Calculated properties

crystal, symmetry, system, method, remark, E_vac − EF [eV], measured
cubic Ir2P (diiridium phosphide), Fm-3m, "(111)-oriented surface, 12.9-Å-thick slab", DFT (LDA), -, 4.66, -
NiAs-type chromium monoantimonide, -, "(11-20)-oriented surface, 3.9-Å-thick slab", DFT-PBEsol, -, 5.07, -
ordered Ni2Ge0.5Si0.5, -, "(010)-oriented film, thickness ≈ 10 Å, indices referred to the ordered cell, Ti substituted for the outermost Ge", DFT-PBEsol, -, 3.46, -
tetragonal FeSe (iron monoselenide), P4/nmm, "2D sheet, 1L", DFT-PBE, doubtful, 4.32, "FeSe (P4/nmm): work function = 5.05 eV (on the (001) face, by laser photoemission, on a cleaved crystal)"
cubic Al3Ag, Pm-3m, "(111)-oriented surface, 9.4-Å-thick slab", RPBE, -, 3.83, -
CuSn4, Ccce, "(110) surface, 8.3 Å film", PBE+D3, -, 3.96, -
TaNbN2, P-6m2, "(11-20) surface, 7.3 Å film", DFT-PBE, -, 3.81, -
Ti2O, -, "(10-11) film, about 11 Å thick", DFT (LDA), -, 3.78, -
monoclinic PtNiGeSi, P21/m, "(010)-oriented surface, 3.5-Å-thick slab", optB88-vdW, -, 4.64, -
B20 manganese silicide, P213, "(001)-oriented surface, 6.8-Å-thick slab", DFT-PBE, -, 4.29, -
Y2AlSnGe2, -, "(100)-oriented film, thickness ≈ 10 Å, indices referred to the ordered cell, Lu substituted for the outermost Y", DFT-PBE, -, 3.56, -
hexagonal HfMoP, P-62m, "(10-10)-oriented surface, 18.0-Å-thick slab", DFT-PBE, -, 3.89, -
hexagonal NbSiC2, P63mc, "(10-10)-oriented surface, 11.0-Å-thick slab", DFT (LDA), -, 4.02, -
ordered Sn0.5Ge0.5Te0.5Se1.5, -, 2D sheet, DFT-PBE, doubtful, 5.29, -
MnAlGe (manganese aluminum germanide), -, "(001)-oriented film, around 12 angstroms thick, outermost aluminum swapped out for gallium", DFT-PBE, -, 4.74, -
TaNbGa6, Cmme, "(110) surface, 4.6 Å film", DFT-PBE, -, 4.22, -